Simulation summary

Pb2AlNbO6 (Amm2)
functional: DFT-PBEsol
volume: 12.1 Å³/atom

ZrHfSn2O6 (P4/mmm)
functional: DFT-PBEsol
volume: 13.9 Å³/atom

LaMn2C (P6222)
functional: DFT-PBE
volume: 15.2 Å³/atom

alpha-SnSe (Pnma)
functional: DFT (LDA)
volume: 25.7 Å³/atom
expt.: SnSe (Fm-3m): volume 27.27 Å³/atom (diffraction)

Bi2Sb2Se3Te3 (Cm), at 1.5 GPa
functional: vdW-DF-C09
volume: 29.6 Å³/atom

MoNbN2 (P-3m1)
functional: DFT-PBEsol
volume: 10.2 Å³/atom

CaCu5-type Co5La (P6/mmm), at 12 GPa
functional: DFT-PBEsol
volume: 12.8 Å³/atom
expt.: Co5La (P6/mmm) at ambient pressure: volume 14.96 Å³/atom (diffraction)

Ba2LaSbO6 (C2/m), at 12 GPa
functional: PW91
volume: 15.3 Å³/atom

TiCoGe (P-62m)
functional: DFT-PBE
volume: 13.8 Å³/atom

SnRu2SeS2 (Pc), +1% biaxial strain in the (010) plane
functional: SevenNet-0+D3(BJ) (machine-learned potential)
volume: 17.5 Å³/atom

FePdB (Ima2)
functional: DFT-PBEsol
volume: 10.3 Å³/atom

In2CS (P3m1)
functional: DFT-PBE
volume: 21.4 Å³/atom

Mg3ZnF8 (C2/m)
functional: SevenNet-l3i5 (machine-learned potential)
volume: 11.5 Å³/atom

cubic AlLaO3 (Pm-3m)
functional: DFT-PBEsol
volume: 10.7 Å³/atom
expt.: volume 11.11 Å³/atom (diffraction)

AlN (Fm-3m), +0.8% biaxial strain in the (111) plane
functional: PBE+D4
volume: 8.3 Å³/atom
expt.: unstrained AlN (P63mc): volume 10.43 Å³/atom (diffraction)

NaI (Fm-3m)
functional: SevenNet-l3i5 (machine-learned potential)
volume: 34.9 Å³/atom
expt.: volume 33.90 Å³/atom (diffraction)

TaNb3O8 (Cmmm), +1% biaxial strain in the (001) plane
functional: DFT-PBE
volume: 12.1 Å³/atom

dhcp Mg (P63/mmc), started as P63/mmc
functional: EAM (force field)
volume: 22.7 Å³/atom

SiGe (Pmma)
functional: Tersoff (force field)
volume: 21.3 Å³/atom

AlCuPt (P3m1)
functional: DFT-PBE
volume: 14.3 Å³/atom

NbMn3KO9 (Pmn2_1)
functional: PBE+U
volume: 12.7 Å³/atom

B2 MgY (Pm-3m)
functional: DFT (LDA)
volume: 25.4 Å³/atom
expt.: volume 27.65 Å³/atom (diffraction)

SnPbSeTe (P4/mmm), +1.5% uniaxial strain along [100]
functional: AM05
volume: 30.4 Å³/atom

SnSi11 (C222), -0.8% biaxial strain in the (001) plane
functional: DFT-PBEsol
volume: 15.9 Å³/atom

FeInSe2 (I4/mcm)
functional: MACE-MPA-0 (machine-learned potential)
volume: 24.0 Å³/atom

Mo6C5 (C2/m)
functional: PET-MAD-S 1.6 (machine-learned potential)
volume: 11.4 Å³/atom

osbornite (TiN), -3% biaxial strain in the (001) plane
functional: DFT-PBE
volume: 9.1 Å³/atom
expt.: unstrained TiN (Fm-3m): volume 9.49 Å³/atom (diffraction)

Ga3NAs2 (P3m1), -1% uniaxial strain along [0001]
functional: DFT-PBE
volume: 19.5 Å³/atom

Si2CO2 (I-4m2)
functional: DFT (LDA)
volume: 10.3 Å³/atom

SnZrPb2O6 (R3m), -0.8% biaxial strain in the (0001) plane
functional: MACE-MPA-0 (machine-learned potential)
volume: 14.7 Å³/atom

Hg5S2Se2Te (I-4m2)
functional: Stillinger-Weber (force field)
volume: 27.9 Å³/atom

ZrGeO4 (Pmn21)
functional: rigid-ion Morse (force field)
volume: 11.1 Å³/atom
expt.: ZrGeO4 (I41/a): volume 10.41 Å³/atom (diffraction)